Simulation summary

1. HgZn₃S₃Te in Cm, uniaxially strained by -1.5% along [001]: r²SCAN V/N 23.0 Å3/atom
2. CaZn₂P₂ (calcium zinc phosphide) in P3̄m1, under biaxial strain of +0.75% in the (112̄0) plane: PET-OMAD-S+D3(BJ) (machine-learned potential) V/N 17.9 Å3/atom; vs observed: unstrained CaZn2P2 (P-3m1): volume = 19.31 Å³/atom (diffraction)